DFT results

DFT-r2SCAN run on Pr₄Mg₃Ru₂ in P2/m (remark: 4f moments left out; the magnetic order is undecided) finished: largest atomic moment = 0.15 μB, magnetisation = 0.02 T, size of the spin polarisation at Fermi level = 3 %, lead of parallel spins over the best other order = -1 meV per magnetic atom
DFT-r2SCAN run on CoNi₂B in Pnma finished: largest atomic moment = 1.51 μB, magnetisation = 0.61 T, size of the spin polarisation at Fermi level = 38 %, lead of parallel spins over the best other order = 14 meV per magnetic atom
DFT-r2SCAN run on Fe₂TiO₅ in P1̄ finished: largest atomic moment = 3.86 μB, magnetisation = 0.00 T, lead of parallel spins over the best other order = -76 meV per magnetic atom
DFT-r2SCAN run on La₅Mn₅O₁₆ in P1 finished: largest atomic moment = 3.21 μB, magnetisation = 0.68 T, size of the spin polarisation at Fermi level = 100 %, lead of parallel spins over the best other order = 15 meV per magnetic atom
r2SCAN+rVV10 run on Er6CoTe2 in Amm2 (remark: 4f moments left out; the magnetic order is undecided) finished: largest atomic moment = 0.95 μB, magnetisation = 0.00 T, size of the spin polarisation at Fermi level = 0.00 %, lead of parallel spins over the best other order = -3 meV per magnetic atom
DFT-r2SCAN run on Li2CuO2 in C2/m finished: largest atomic moment = 0.63 μB, magnetisation = 0.00 T, lead of parallel spins over the best other order = -7 meV per magnetic atom [lab value: Li2CuO2 (Immm): ordered moment 0.92 μB (for Cu, very low temperature), saturation moment per atom 0.198 μB (single crystal, in a saturating field, 1.45 K, pulsed-field magnetization to 60 T)]
r2SCAN+U run on ZnV₂O₄ in I4₁/a finished: largest atomic moment = 1.50 μB, magnetisation = 0.00 T, lead of parallel spins over the best other order = -27 meV per magnetic atom [lab value: ZnV2O4 (phase not stated): ordered moment 0.8 μB (for V, 4.2 K)]
DFT-r2SCAN run on Zr₁₅ReO₃₂ in P1 (remark: the magnetic order is undecided) finished: largest atomic moment = 1.39 μB, magnetisation = 0.06 T, lead of parallel spins over the best other order = 0.0 meV per magnetic atom
DFT-HSE06 run on GdCuS₂ in P2₁/c (remark: the magnetic order is undecided) finished: largest atomic moment = 6.99 μB, magnetisation = 0.00 T, lead of parallel spins over the best other order = 0.0 meV per magnetic atom
r2SCAN+rVV10 run on Hg₂NpO₄ in C2/c finished: largest atomic moment = 0.98 μB, magnetisation = 0.00 T, lead of parallel spins over the best other order = -7 meV per magnetic atom
DFT-r2SCAN run on Ni₂₃B₆ in Fm3̄m finished: largest atomic moment = 1.03 μB, magnetisation = 0.00 T, size of the spin polarisation at Fermi level = 0.00 %, lead of parallel spins over the best other order = -18 meV per magnetic atom
DFT-r2SCAN run on Fe₂Co₁₃ in P1̄ finished: largest atomic moment = 2.91 μB, magnetisation = 2.08 T, size of the spin polarisation at Fermi level = 61 %, lead of parallel spins over the best other order = 111 meV per magnetic atom
r2SCAN+rVV10 run on NaIn7Te4Se16 in I-4 (remark: the magnetic order is undecided) finished: largest atomic moment = 0.12 μB, magnetisation = 0.03 T, size of the spin polarisation at Fermi level = 89 %
DFT-PBEsol run on Sc₃Al in P6₃/mmc (remark: the magnetic order is undecided) finished: largest atomic moment = 0.06 μB, magnetisation = 0.04 T, size of the spin polarisation at Fermi level = 6 %, lead of parallel spins over the best other order = 0.0 meV per magnetic atom
DFT-HSE06 run on NaV4O8 in Cm finished: largest atomic moment = 1.48 μB, magnetisation = 0.41 T, lead of parallel spins over the best other order = 1 meV per magnetic atom
DFT-r2SCAN run on YBCO-247 (Ba4Y2Cu7O15) finished: largest atomic moment = 0.45 μB, magnetisation = 0.00 T, size of the spin polarisation at Fermi level = 0.00 %, lead of parallel spins over the best other order = -37 meV per magnetic atom
r2SCAN+U run on Ag₂NiGeO₄ in P2/m finished: largest atomic moment = 1.68 μB, magnetisation = 0.00 T, lead of parallel spins over the best other order = -6 meV per magnetic atom
DFT-r2SCAN run on Ba₇Sr₈BiO₂(O₂)₁₅ in P1 (remark: the magnetic order is undecided) finished: largest atomic moment = 0.69 μB, magnetisation = 0.02 T, lead of parallel spins over the best other order = 0.0 meV per magnetic atom
DFT-r2SCAN run on CrCu3Si8P12 in P1 finished: largest atomic moment = 3.31 μB, magnetisation = 0.00 T, lead of parallel spins over the best other order = -38 meV per magnetic atom
DFT-r2SCAN run on Fe₂Co₅ in C2/m finished: largest atomic moment = 3.00 μB, magnetisation = 2.27 T, size of the spin polarisation at Fermi level = 62 %, lead of parallel spins over the best other order = 165 meV per magnetic atom
DFT-r2SCAN run on CeCu₄Si₃ in P4/mmm (remark: the magnetic order is undecided) finished: largest atomic moment = 0.71 μB, magnetisation = 0.07 T, size of the spin polarisation at Fermi level = 38 %
DFT-r2SCAN run on ReCd11As24 in C222 finished: largest atomic moment = 1.69 μB, magnetisation = 0.00 T, lead of parallel spins over the best other order = -14 meV per magnetic atom
DFT-HSE06 run on La₂Mn₆Rh₇TiO₂₄ in P1 finished: largest atomic moment = 4.05 μB, magnetisation = 0.03 T, lead of parallel spins over the best other order = -10 meV per magnetic atom
DFT-r2SCAN run on Sc₂Zr₃C₄ in C2/m (remark: the magnetic order is undecided) finished: largest atomic moment = 0.04 μB, magnetisation = 0.04 T, size of the spin polarisation at Fermi level = 40 %
r2SCAN+U run on ZnMnO(PO₄) in C2/c finished: largest atomic moment = 3.30 μB, magnetisation = 0.00 T, lead of parallel spins over the best other order = -2 meV per magnetic atom
r2SCAN+U+rVV10 run on Ni₅O₈ in R3̄m finished: largest atomic moment = 1.67 μB, magnetisation = 0.00 T, lead of parallel spins over the best other order = -111 meV per magnetic atom
DFT-r2SCAN run on Co₄Ga₃Ge in Im3̄m (remark: the magnetic order is undecided) finished: largest atomic moment = 0.84 μB, magnetisation = 0.00 T, size of the spin polarisation at Fermi level = 0.00 %, lead of parallel spins over the best other order = -1 meV per magnetic atom
DFT-r2SCAN run on MgFe₂O₆ in P3̄1m finished: largest atomic moment = 2.20 μB, magnetisation = 0.00 T, lead of parallel spins over the best other order = -24 meV per magnetic atom
r2SCAN+U run on Ba₂₄Mn₇GaO₄₀ in I4̄m2 (remark: the magnetic order is undecided) finished: largest atomic moment = 2.37 μB, magnetisation = 0.04 T, lead of parallel spins over the best other order = -2 meV per magnetic atom
DFT-r2SCAN run on Sc2Mg2Hf in R-3m (remark: the magnetic order is undecided) finished: largest atomic moment = 0.24 μB, magnetisation = 0.10 T, size of the spin polarisation at Fermi level = 9 %, lead of parallel spins over the best other order = 1 meV per magnetic atom
DFT-r2SCAN run on Nb₂Fe₃Co in P6₃/mmc (remark: the magnetic order is undecided) finished: largest atomic moment = 2.62 μB, magnetisation = 1.27 T, size of the spin polarisation at Fermi level = 17 %, lead of parallel spins over the best other order = 4 meV per magnetic atom
DFT-r2SCAN run on Hf₂MnAl₃ in R3̄m finished: largest atomic moment = 3.25 μB, magnetisation = 0.00 T, size of the spin polarisation at Fermi level = 0.00 %, lead of parallel spins over the best other order = -8 meV per magnetic atom